DFT results

crystal & space group & case & method & remark & result & measured \\
\hline
tetragonal intermetallic MnPdNiAl & P4mm & - & DFT (PBEsol) & - & magnetic moment per atom 1.06 μ_B/atom & - \\
α-quartz GeO2(0001) surface & P3221 & 9.5 Å film & r²SCAN+D3(BJ) & - & computed band gap 3.99 eV & bulk GeO2 (hexagonal, quartz type, P3121): band gap 6.6 eV \\
Si4C3Ge & P-4m2 & P substituting for C (site 2 of 2), 1 in 12 & DFT (PBEsol) & - & lattice parameter a 3.248 Å; cell parameter along the c axis 9.699 Å; mean distance between the dopant and its 4 nearest neighbours 2.220 Å; ΔV_atom/V_atom 3.607 % & - \\
LiNbO3-type LiTaO3 & - & - & PW91 & - & volume per atom 10.9 A^3/atom & volume 10.57 Å³/atom (293 K, diffraction) \\
rhombohedral C1 O1 Y2(10-10) surface & R-3m & 6.0 Å film & DFT (PBE) & - & electronic DOS in a window of about ±0.2 eV centered on the Fermi energy 0.470 states/eV per atom & - \\
Heusler VMn2Al & Fm-3m & - & PW91 & doubtful & electronic DOS in a window of about ±0.4 eV centered on the Fermi energy 0.727 states/eV per atom; highest spin moment of any atom 1.279 μ_B & ordered moment 1.5 μB (for Mn, give or take 0.3, by neutron diffraction) \\
weberite-type Na2NiAlF7 & - & neutral Ni vacancy, 44-atom cell & PBE+U & doubtful & total spin moment per cell 8 μ_B; highest spin moment of any atom 2.217 μ_B & - \\
orthorhombic tin tungsten oxide Sn3WO8 & Immm & - & DFT (PBEsol) & - & E_f -1.74 eV per atom & - \\
intermetallic Ag3In & - & thin film exposing the (10-10) face, about 8 Å thick, with Sb for the outermost In & DFT (PBEsol) & - & nearest-neighbor distance averaged over all atoms 2.812 Å; height difference Δz between the highest and lowest atoms 6.992 Å; substituent–host NN distance in the slab 2.871 Å & - \\
orthorhombic ordered Ta0.25Nb0.75N & Imm2 & neutral N vacancy (next to 5 Nb and 1 Ta), 32-atom cell, from the pure elements & PET-OMAD-S (machine-learned potential) & - & formation enthalpy 2.29 eV & - \\
In6 S2 Se3 Te1 & - & Bi-for-S substitution in a sheet, 1 in 6 & PBE+D4 & doubtful: it includes the strain energy of another functional's geometry & energy of substitution 2.41 eV & - \\
tetragonal intermetallic Fe2RhCo & P4/mmm & - & DFT (PBEsol) & - & magnetic moment per atom 2.14 μ_B/atom & - \\
rhombohedral ordered Ge0.5Si0.5C(11-20) surface & R3m & 4.7 Å film, hydrogen-capped & HSE06@PBE & - & ionization potential 5.60 eV & - \\
monoclinic C1 Ge2 N8 Si3 & Pm & - & DFT (PBEsol) & - & volume per atom 10.4 A^3/atom & - \\
tetragonal hafnium tantalum niobium carbide HfTaNbC3(1 1 0) surface & I4mm & 9.0 Å film & DFT (PBEsol) & - & surface formation energy 1.70 J/m^2 & - \\
tetragonal B4 C4 Lu1 Y1 & P4/m & neutral C vacancy, 40-atom cell, from the pure elements & DFT (PBEsol) & - & formation enthalpy 3.30 eV & - \\